Calculated properties

With DFT (PBE), we obtain for M'-yttrium tantalate in P2/c a cell length a of 5.147 Å, a lattice parameter b of 5.534 Å and a cell parameter along the c axis of 5.333 Å. In the lab, it shows a = 5.109, c = 5.296 Å (powder, synchrotron X-ray diffraction, on the paper's own axes).
With PBE+D3, we obtain for a film, in (11-20) orientation, of SbAs (antimony arsenide) (ca. 10 Å thick, outermost antimony exchanged for bismuth) a WF of 4.1 eV.
Calculations on a neutral nitrogen monovacancy (VN) (next to 6 Sc) in TiSc3N4 in Pm-3m (32-site supercell) with DFT (PBEsol) yield a mean radial shift ⟨Δr⟩ of the defect's first neighbours (negative if inward) of 0.062 Å and a largest atomic shift in the host crystal of 0.062 Å.
With PET-OMat-S (machine-learned potential), we obtain for a neutral cadmium monovacancy (VCd) (site 2 of 8) in Cd2SSe in Pm (32-atom supercell, referenced to the pure elements) an E_form of 3.6 eV.